Calculated properties

At the MACE-MPA-0 (machine-learned potential) level, Fe4As3PSe4 (space group P-1) (P-1 order with 50% unlike pairs) shows a shear modulus (Hill average) of 99.10 GPa, a Young's modulus (Hill average) of 237.0 GPa, a highest zone-centre vibration of the computed cell of 293.6 cm⁻¹, an energy relative to the P1 order with 50% unlike pairs of -0.655 meV/atom, a Poisson's ratio (Hill average) of 0.196 and a longitudinal speed of sound in a polycrystal of 6.062 km/s.

At the hybrid DFT (HSE06) level, L12 Ir₃Ti (pressure: 4 GPa) shows a density of states within about 0.2 eV of the Fermi level of 0.480 states/eV per atom and a mean Fermi velocity of 5.806 10⁵ m/s.

According to DSH, Xe (xenon) (space group Im3̄m, #229) (pressure: 1.5 GPa) has a computed smallest direct gap of 9.625 eV. In the lab, Xe (fcc, Fm-3m) at ambient pressure shows a band gap of 9.3 eV.

At the HSE06@PBE level, a sheet of ordered Sb₂S₁.₅Se₁.₅ (+1% in-plane biaxial strain) (remark: doubtful) shows an electron affinity of 4.33 eV.

At the DFT-PBEsol level, Au₂BiNi₆SbSn₄ (space group P1, #1) shows a density of states within about 0.4 eV of the Fermi level of 0.503 states/eV per atom.

According to MACE-MPA-0 (machine-learned potential), Sr₃Ru₂O₇ (bilayer strontium ruthenate) (space group I4/mmm, #139) ((110) in-plane biaxial strain of -2%) has an energy relative to the unstrained cell of 7.374 meV/atom and a mean in-plane stress, positive in tension of -4.469 GPa.

At the HSE06+D3 level, C₁₀H₁₀Cl₂HgN₆O₂ (space group P1̄, #2) (pressure: 1 GPa) shows a computed band gap of 3.61 eV.

At the optB86b-vdW level, AuGaPdPt (space group P4mm, #99) shows a density of states within about 0.2 eV of the Fermi level of 0.292 states/eV per atom and a mean Fermi velocity of 8.413 10⁵ m/s.

According to DFT (LDA), C₂₄H₁₂Cl₄N₄O₂S₈ (space group P1̄, #2) (pressure: 6 GPa) has a volume of 9.9 Å³ per atom. Experiment gives C24H12Cl4N4O2S8 (P-1) at ambient pressure a volume of 13.26 Å³/atom (293 K, diffraction).

According to MGGAC, Al₅Fe₄Ir (space group P4/mmm, #123) ((001) in-plane biaxial strain of +0.8%) has a density of states within about 0.2 eV of the Fermi level of 0.702 states/eV per atom, a spin polarisation near the Fermi level of -58.52 % and a largest spin moment on one atom of 2.302 μB.

At the DFT-PBEsol level, Au₂MoO₄ (space group Fd3̄m, #227) shows a computed band gap of 0.32 eV.

According to r2SCAN+D3(BJ), NbPt₂S₄Se₂ (space group C2/m, #12) (pressure: 3 GPa) has a density of states within about 0.2 eV of the Fermi level of 0.448 states/eV per atom.

According to r2SCAN+rVV10, CaPdBN (space group P4/nmm) (+3% biaxial strain in the (110) plane, other dimensions held) has a computed band gap of 0.00 eV.

At the DFT (r2SCAN) level, RbICl₂ (rubidium dichloroiodide) (space group P6₃/mmc, #194) shows a formation energy of -1.29 eV per atom. In experiments on RbICl2 (Pnma), the formation enthalpy is -491.3 kJ/mol (powder, reaction calorimetry with aqueous silver nitrate).

At the DD-RSH-CAM level, F₆HgPt (space group R3̄, #148) (under uniaxial strain of +1.6% in the [0001] direction, other dimensions fixed) shows a computed band gap of 6.05 eV.

According to PET-MAD-S 1.6 (machine-learned potential), Ag₃Nb₄ (space group P6/mmm, #191) has a formation energy of 0.33 eV per atom.

According to DFT (r2SCAN), FeGePb (space group P4₂/mcm, #132) has a density of 9.774 g/cm³, a mean distance to the nearest neighbour of 2.697 Å, a lattice constant a of 6.606 Å and a lattice constant c of 5.227 Å.

According to DFT (r2SCAN), Bi₂WO₆ (bismuth tungstate) (space group C2/m, #12) (uniaxially strained by -3% along [010]) has a hole mass (harmonic mean over directions) of 2.142 m_e and a uniaxial stress, positive in tension of -9.044 GPa.

According to PET-OMAD-S (machine-learned potential), CsCN (cesium cyanide) (space group Cc, #9) (pressure: 0.5 GPa) has a volume of 28.9 Å³ per atom.

At the DFT (r2SCAN) level, AlAsBN (space group P3m1, #156) (with the lattice vectors of AlBNP) shows a mean distance to the nearest neighbour of 1.852 Å and a mean distance from the As site to its first shell of neighbours of 2.109 Å.

According to PET-MAD-S 1.6 (machine-learned potential), HgGe2SnS4 (space group Cmmm) has a bulk modulus of 62 GPa.

At the AM05 level, Ba₂CoO₆Os (space group I4/mmm, #139) (with the lattice vectors of Sr₂CoOsO₆) shows a density of states within about 0.2 eV of the Fermi level of 0.767 states/eV per atom, a spin polarisation near the Fermi level of 22.65 % and a largest spin moment on one atom of 2.532 μB.

According to DFT-PBEsol, Hg₂STe₃Zn₂ (space group P3m1, #156) has an elastic constant C44 of 13.72 GPa, a Poisson's ratio (Hill average) of 0.343, a longitudinal speed of sound in a polycrystal of 3.241 km/s, a transverse speed of sound in a polycrystal of 1.585 km/s and an elastic Debye temperature of 172.9 K.

According to rev-vdW-DF2, SeO₂ (selenium dioxide) (space group Pmc2₁, #26) ((100) in-plane biaxial strain of -1.5%) (remark: doubtful: it relaxed to a cell whose proportions differ from the given one's by over 8%) has a computed band gap of 3.40 eV.